Task: estimate the SevenNet-l3i5 (machine-learned potential) result for tetrairon nitride (Pm-3m).
Answer: G_Hill 54.90 GPa, modulus of elasticity (Hill average) 159.4 GPa, elastic stiffness constant C11 649.9 GPa, elastic stiffness constant C12 498.9 GPa, elastic stiffness constant C44 44.27 GPa and polycrystalline Poisson's ratio ν (Hill average) 0.452
Experiment gives it a Young's modulus of 159 GPa (powder, nanoindentation).

Task: estimate the DFT (LDA) result for Li2TaNbO6 (R-3) (+2.4% uniaxial strain along [0001], other dimensions held).
Answer: calculated minimum direct band gap 3.003 eV

Q: What does DFT (r2SCAN) give for BaCrSb2 (I4/mmm)?
A: The density of states within about 0.2 eV of the Fermi energy is 0.656 states/eV per atom and the largest on-site spin moment is 3.655 Bohr magnetons.

Task: estimate the SevenNet-0 (machine-learned potential) result for BiAl3O6 (R3).
Answer: mean atomic volume 10.2 Å^3/atom

Task: estimate the MACE-MPA-0 (machine-learned potential) result for Bi2InGaO6 (R3).
Answer: minimum optical phonon frequency ω_min at the Γ point (imaginary modes negative) 86.10 cm^-1

Q: What does MACE-MPA-0 (machine-learned potential) give for VFeN2 (P-4m2)?
A: The E_form is -0.53 eV per atom.

Q: What does DFT (r2SCAN) give for CrPb2O5 (C2/m) (-0.8% uniaxial strain along [100])?
A: The strain energy is 0.233 meV atom⁻¹ and the applied uniaxial stress (σ > 0 for tension) is -0.572 GPa.

Q: What does PBE+D3(BJ) give for In2GaAlSb4 (P-4m2) (under uniaxial strain of +1% in the [001] direction)?
A: The mean atomic volume is 31.8 Å^3/atom.

Q: What does DFT-PBE give for Cu2CdSnTe4 (I-42m)?
A: The calculated bandgap energy is 0.00 eV.

Q: What does CHGNet 0.3.0 (machine-learned potential) give for rock-salt zinc(II) oxide?
A: The longitudinal acoustic velocity (polycrystalline average) is 5.617 km/s, the transverse wave speed c_T in a polycrystalline solid is 2.494 km/s and the θ_D from elastic constants is 387.0 K.
In the lab, ZnO (P63mc) shows a longitudinal speed of sound of 6.33 km/s, a transverse speed of sound of 2.945 km/s (300 K) and a Debye temperature of 416 K.

Q: What does DFT-PBEsol give for a freestanding sheet of TiVO4 (in-plane uniaxial ε = +1.5%, ⊥ shortest lattice translation, other dimensions kept constant)?
A: The average nearest-neighbor distance ⟨d_NN⟩ is 1.939 Å, the out-of-plane distance between the outermost atoms is 1.920 Å, the shortest Ti–X distance (X in the first shell) is 1.950 Å and the first-shell Ti bond distance (max.) is 1.987 Å.

Q: What does SevenNet-0 (machine-learned potential) give for IrFe (R-3m)?
A: The mean atomic volume is 12.7 Å^3/atom.

Task: estimate the PET-OMat-S (machine-learned potential) result for Ge2BiSb3Te8 (Cm).
Answer: G_Hill 8.98 GPa, modulus of elasticity (Hill average) 24.54 GPa, polycrystalline Poisson's ratio ν (Hill average) 0.367, longitudinal acoustic velocity (polycrystalline average) 2.543 km/s, transverse wave speed c_T in a polycrystalline solid 1.167 km/s and θ_D from elastic constants 124.2 K

Task: estimate the DFT (r2SCAN) result for Pb2ZrNbO6 (P4/mmm) (starting symmetry: Pmmm).
Answer: E_form -2.45 eV per atom

Task: estimate the rigid-ion Morse (force field) result for ilmenite-type zinc metagermanate (under uniaxial strain of +2% in the [1-100] direction).
Answer: mean atomic volume 9.8 Å^3/atom

Q: What does MACE-MPA-0 (machine-learned potential) give for GaBAsSb (R3m)?
A: The elastic stiffness constant C44 is 2.92 GPa and the polycrystalline Poisson's ratio ν (Hill average) is 0.407.

Q: What does PBE+D3(BJ) give for TaPt3Se8 (P2/m) (+2.4% (100) biaxial strain) (remark: doubtful: the average over energy may be far from the value at the Fermi level itself, and can even change the other way)?
A: The density of states within about 0.4 eV of the Fermi energy is 0.385 states/eV per atom.

Q: What does PET-OMat-S (machine-learned potential) give for SnSi3O8 (C2/m) (-1% uniaxial strain along [010])?
A: The mean atomic volume is 9.0 Å^3/atom.

Q: What does DFT (LDA) give for TaIrO4 (Pmmm)?
A: The calculated bandgap energy is 0.00 eV.

Task: estimate the PET-MAD-S 1.6 (machine-learned potential) result for SnSi5C6 (P3m1) (-1.5% (10-10) biaxial strain).
Answer: strain energy 7.764 meV atom⁻¹ and direction-averaged in-plane stress σ_ip (positive for tension) -7.510 GPa

Q: What does MACE-MPA-0 (machine-learned potential) give for TiO2 (P3221)?
A: The mean atomic volume is 19.7 Å^3/atom.
Experiment gives TiO2 (P42/mnm) a volume of 10.39 Å³/atom (diffraction).

Task: estimate the GW (G0W0@PBEsol) result for GaAlBN3 (P3m1).
Answer: calculated bandgap energy 4.19 eV

Q: What does optB88-vdW give for platinum (Im-3m)?
A: The density of states within about 0.2 eV of the Fermi energy is 1.017 states/eV per atom, the mean Fermi velocity ⟨v_F⟩ is 6.559 10⁵ m/s and the total energy relative to the hexagonal close-packed (A3) phase is 27.48 meV atom⁻¹.

Task: estimate the DFT-PBEsol result for Na3Bi2 (C2/c) (under uniaxial strain of -1.2% in the [100] direction).
Answer: strain energy 0.441 meV atom⁻¹ and applied uniaxial stress (σ > 0 for tension) -0.327 GPa

Q: What does EAM (force field) give for FeCo9 (Amm2) (remark: without LO-TO splitting)?
A: The highest Γ-point phonon frequency is 317 cm^-1.

Task: estimate the DFT-PBEsol result for rock-salt InN (Fm-3m) (remark: without LO-TO splitting).
Answer: highest Γ-point phonon frequency 278 cm^-1
Measurements on InN (F-43m) find a highest zone-centre phonon of 457 cm⁻¹ (film, Raman scattering).

Task: estimate the MS2 result for ZrMoC2 (P4/mmm) (+1.5% biaxial strain in the (001) plane, other dimensions held).
Answer: density of states within about 0.2 eV of the Fermi energy 0.435 states/eV per atom and mean Fermi velocity ⟨v_F⟩ 6.195 10⁵ m/s

Q: What does DFT-PBEsol give for Hf3SiNb2N6 (P-3m1) (under uniaxial strain of +1.5% in the [11-20] direction)?
A: The lattice constant c is 15.42 Å, the crystal density is 10.89 g/cm3, the average nearest-neighbor distance ⟨d_NN⟩ is 2.132 Å, the shortest Si–X distance (X in the first shell) is 2.018 Å, the first-shell Si bond distance (max.) is 2.056 Å and the avg. transverse strain ε_T is -0.432 %.

Q: What does PBE+D3(BJ) give for TiSn2S5Se (P3m1) (+2.25% uniaxial strain along [0001])?
A: The avg. transverse strain ε_T is -0.175 %.

Task: estimate the PBE+U result for EuOs4Bi12 (Im-3).
Answer: net magnetization 0.40 Bohr magnetons per atom

Task: estimate the DFT (r2SCAN) result for AlBN2 (P3m1) (remark: doubtful).
Answer: average electron effective mass 0.76 m₀

Q: What does vdW-DF-C09 give for wurtzite gallium(III) phosphide (P6_3mc) (under uniaxial strain of -1.2% in the [11-20] direction)?
A: The strain energy is 1.234 meV atom⁻¹ and the applied uniaxial stress (σ > 0 for tension) is -1.566 GPa.